Computed values

According to PBEsol+U, ScZn2 [P6/mmm] has a computed energy gap of 0.00 eV. At the DFT-HSE06 level, ordered GaP₀.₂₅As₀.₂₅Sb₀.₅ [Pmm2, #25] (-1.5% strain applied along the [010] axis) shows a computed energy gap of 0.66 eV. At the DD-r2SCANH level, NbOIBr₂ [C2, #5] shows a computed energy gap of 2.55 eV. At the DD-r2SCANH level, the hafnium tin sulfide HfSn₂S₆ [R3̄, #148] shows a computed energy gap of 1.82 eV. At the DFT-r2SCAN level, BaHfAs₂O₈ [C2/m, #12] (at a pressure of 8 GPa) shows a computed energy gap of 4.75 eV. At the HISS level, Cu2AuSbSe4 [I-42m] (remark: doubtful) shows a computed energy gap of 0.52 eV. According to HSE03, V3Mn [Cmmm] has a computed energy gap of 0.00 eV. At the DFT-HSE06 level, intermetallic CaCu₂Al₃ [P6/mmm, #191] shows a computed energy gap of 0.00 eV. According to DD-r2SCANH, Zn3BiI3 [Pm] (on the lattice of Zn3SbI3) has a computed energy gap of 1.53 eV. At the DFT-HSE06 level, LiSr2CuO4 [P4/mmm] (on the lattice of LiSr2AgO4) shows a computed energy gap of 1.58 eV. At the DD-r2SCANH level, tetragonal LiBO₂ shows a computed energy gap of 11.43 eV. When LiBO2 (P21/c) is measured, the optical gap is 7.56 eV (vacuum-UV transmission cutoff). According to B1WC, Bi₂O₂S [Pnnm, #58] has a computed energy gap of 1.60 eV. According to DFT-HSE06, NaLuPo2 [R-3m] has a computed energy gap of 1.69 eV. According to HISS, orthorhombic LaGaO3 [Pnma] (+1.5% biaxial strain in the (001) plane, other dimensions held) has a computed energy gap of 6.15 eV. Experiment gives unstrained LaGaO3 (orthorhombic perovskite, Pnma) a band gap of 4.4 eV. At the DFT-HSE06 level, RbMg₄SbBi₂ [P4/mmm, #123] (constrained to the CsMg₄SbBi₂ lattice) shows a computed energy gap of 1.33 eV. At the DFT-HSE06 level, ordered Mo₀.₂₅W₀.₇₅ [Immm, #71] (-2% equibiaxial strain in (010)) shows a computed energy gap of 0.00 eV. According to DFT-PBEsol, ZnGaAsS [R3m] (+2.25% biaxial strain in the (0001) plane) has a computed energy gap of 0.83 eV. According to DFT-HSE06, Mg2ZrN2 [P-3m1] (-2% uniaxial strain along [0001]) has a computed energy gap of 0.00 eV. According to DFT-r2SCAN, GaSiO₃ [P3̄1m, #162] (+2.25% shear deformation between [0001] and [112̄0]) has a computed energy gap of 4.57 eV. According to HISS, TiTa3C2 [P3m1] has a computed energy gap of 0.00 eV. At the DFT-r2SCAN level, RbYIn2F6 [R3] (at 3 GPa) shows a computed energy gap of 3.45 eV. At the HISS+SOC level, Ag2HgSiS2Se2 [Fmm2] shows a computed energy gap of 1.57 eV. At the r2SCAN+rVV10 level, the strontium niobium oxide Sr₂Nb₂O₇ [Cmc2₁, #36] shows a computed energy gap of 3.21 eV. Measurements on it find a band gap of 3.9 eV (layered perovskite). At the evGW0@r2SCAN level, the strontium gold nitride Sr₂AuN [R3m, #160] shows a computed energy gap of 0.91 eV.